Calculated properties

Within r²SCAN, HfMn4P2 [P42/mnm] is found to have a ρ × λ (worst axis) of 28.8 ×10⁻¹⁶ Ω m².

Ba2RuO3 [Immm] was studied in r²SCAN, where its m_e* along a equals 0.67 m₀, its electron m* (∥ b) equals 1.0 m₀ and its electron effective mass along c equals 28 m₀.

CuZn2IrO6 [P21/c] was studied in HSE, where its theoretical band gap E_g equals 1.23 eV.

Within r²SCAN+rVV10, Ag2Pb3Br8 [C2/m] is found to have an effective mass of holes in the b direction of 1.3 m₀, a m_h at 12° to the (001) plane normal of 1.8 m₀ and a hole eff. mass (12° from a) of 2.5 m₀.

CsHgBr3 [P3121] was studied in HSE, where its theoretical band gap E_g equals 2.07 eV. Experimentally, CsHgBr3 (trigonal noncentrosymmetric, P32) has a band gap of 3.0 eV (powder, UV-vis diffuse reflectance).

Within r²SCAN+rVV10, Tb4SiBr6 [Pbam] is found to have a C11 of 25.4 GPa, a C12 of 19.8 GPa, a C13 of 9.2 GPa, a C22 of 29.8 GPa, a C23 of 9.9 GPa and a C33 of 59.3 GPa.

HoNi4Au [F-43m] was studied in r²SCAN (remark: 4f moments left out), where its d ln μ/d ln V of the magnetic moment μ equals 2.03 and its incompressibility K equals 163 GPa.

C5H8N2O5 [P-1] was studied in r²SCAN+rVV10, where its C44 equals 9.9 GPa, its C55 equals 7.6 GPa, its C66 equals 9.0 GPa, its C14 equals -1.7 GPa, its C15 equals -3.6 GPa and its C16 equals -3.7 GPa.